First-principles data

At the r2SCAN level, trigonal Hf5Al2N8 (P-3m1, trigonal) shows a cell volume per atom of 11.4 Å^3/atom.
According to r²SCAN+rVV10, BaTaO2N (P4/mmm) has a crystallographic density D_x of 8.83 g/cc and an atomisation energy per atom of 6.87 eV per atom.
According to r²SCAN+rVV10, Ni3CdN (Pm-3m) has a total magnetic moment per atom of 0.00 μB per atom.
At the r2SCAN level, a trigonal InAcGe(01-11) slab (P3m1, trigonal) shows a surface energy per unit area of 0.80 J m⁻².
At the r2SCAN level, hexagonal AlHfPd2 (P63/mmc, hexagonal) (spin-restricted) shows a crystallographic density D_x of 10.41 g/cc, an atomisation energy per atom of 5.36 eV per atom and a N(E_F) of 0.664 per eV per atom.
According to Quantum ESPRESSO (PBE), 20 µm of 3C-BP, doped to 3e15 cm⁻³ (remark: an upper limit) has a log10 tunnel current at BV of -20 A/cm².
According to r²SCAN+U, a neutral vacancy on the O sublattice in cubic FeMnSr2O6 (Fm-3m, cubic) has a total magnetic moment change ΔM upon vacancy formation of -0.35 μ_B.
According to our DFT code (r²SCAN), MgTe incorporating 50% ZnTe and 10^18.3 lithium atoms per cm³, grown at 1000 °C with anion share 0.75 under a hydrogen pressure of 10^0 bar and subsequently heat-treated at 450 °C has a log10 p (cm^-3) of 17.93, an E_A − E_V of 0.126 eV, a log10 of the solubility limit in cm⁻³ of 20.87 and a chemical-potential supersaturation of -0.801 eV.
At the r²SCAN+rVV10 level, trigonal ThCeN3H (P3m1, trigonal) shows a crystallographic density D_x of 8.53 g/cc and an atomisation energy per atom of 5.97 eV per atom.
According to r²SCAN+rVV10, tetragonal Pb2OS (P4/nmm, tetragonal) has a theoretical band gap of 1.51 eV.
Measurements on BiI3 (R-3) find a smallest direct gap of 1.96 eV (single crystal, spectroscopic ellipsometry). According to HSE06, rhombohedral bismuth(III) iodide has a theoretical direct band gap of 3.09 eV.
According to r²SCAN+rVV10, Ba2Bi (I4/mmm) has a formation energy per atom of -1.01 eV per atom.
At the r²SCAN+rVV10 level, orthorhombic VZrP (Pnma, orthorhombic) shows a crystallographic density D_x of 6.31 g/cc, an energy relative to competing phases of -126 meV per atom, an atomisation energy per atom of 6.06 eV per atom and a N(E_F) of 0.44 per eV per atom.
Experimentally, CsCdBr3 (P63/mmc) has an optical gap of 4.1 eV (experimental value quoted from earlier work) and a density of 4.77 g/cm³ (hexagonal). At the HSE06+D3 level, CsNiCl3-type cesium cadmium tribromide shows a theoretical direct band gap of 4.16 eV, a crystallographic density D_x of 4.82 g/cc and an energy relative to competing phases of -23 meV per atom.
According to r2SCAN, a rhombohedral Au3P2(02-21) slab (R-3m, rhombohedral) has a workfunction of 5.18 eV.
According to r2SCAN, Zr3Nb2Ga3B (P63/mcm) has a formation energy per atom of -0.63 eV per atom.
At the r2SCAN level, tetragonal TiGeTe (P4/nmm, tetragonal) shows a crystallographic density D_x of 6.32 g/cc, an atomisation energy per atom of 4.23 eV per atom and a N(E_F) of 0.301 per eV per atom.
At the VASP (PBEsol with hybrid band edges) level, As-doped MoSe2 (10^18 cm⁻³) grown at 1100 °C with an anion share of 0.1 shows a log10 p (cm^-3) of 16.70, an E_A − E_V of 0.225 eV, a log10 of the solubility limit in cm⁻³ of 19.52 and a chemical-potential supersaturation of -0.516 eV.
At the optB86b-vdW level, rhombohedral La2TeI2 (R-3m, rhombohedral) shows a total magnetic moment per atom of 0.00 μB per atom.
At the r2SCAN level, orthorhombic Nb3Hf2Ge4 (Pnma, orthorhombic) shows a crystallographic density D_x of 9.87 g/cc, an energy relative to competing phases of -50 meV per atom, an atomisation energy per atom of 5.98 eV per atom and a N(E_F) of 0.40 per eV per atom.
At the the study of doping limits (r²SCAN+rVV10, against HSE06's band edges) level, chalcopyrite CdSiAs2 (I-42d) shows a p-type pinning level E_pin − E_VBM of -0.37 eV and an upper limit of the Fermi level under n-type doping, measured down from the CBM of 0.12 eV.
According to r²SCAN+rVV10, a hexagonal ZnPtBa(0001) slab (P63/mmc, hexagonal) has a workfunction of 2.06 eV.
At the r²SCAN+rVV10 level, ZrRhSb (F-43m) shows a total magnetic moment per atom of 0.00 μB per atom.
According to VASP (PBEsol with hybrid band edges), zinc-doped GaSb with a dopant concentration of 10^18.6 cm⁻³, annealed at 450 °C after growth at 700 °C, an anion share of 1 and a hydrogen partial pressure of 10^−1 bar (remark: in holes, at the solubility limit) has a log₁₀ of the upper limit on doping in cm⁻³ of 20.49.